Calculated properties

formula & symmetry & method & result & expt. \\
\hline
NaAlTe2 & C2/c & r2SCAN+rVV10 & net magnetization 0.00 μ_B/atom & - \\
La4Pd12Sb & Im-3m & r2SCAN & net magnetization 0.00 μ_B/atom & - \\
Sr3Zn3Sb4 & I-43d & r2SCAN & calculated density 5.87 g/cm³; energy relative to the most stable decomposition products 68 meV per atom; crystal binding energy relative to isolated atoms 2.75 eV/atom & - \\
sodium acid fluoride (NaHF₂) & Pnnm & r2SCAN & volume per atom 10.9 A^3/atom & NaHF2 (R-3m): volume = 11.98 Å³/atom (diffraction) \\
CeOsPN & P4/nmm & r2SCAN & ρ_ph(300 K) along the best-conducting direction (r2SCAN) 19.01 μΩ cm & - \\
Pr₂Rh₂Cd & P4/mbm & r2SCAN+rVV10, from the Fermi surface & average plasma frequency ω_p 2.80 eV & - \\
LiBa₂CuH₆ & P4/mmm & r2SCAN & m_e* 0.55 m0 & - \\
LaPdGe & Imm2 & r2SCAN & formation enthalpy -1.00 eV/atom & - \\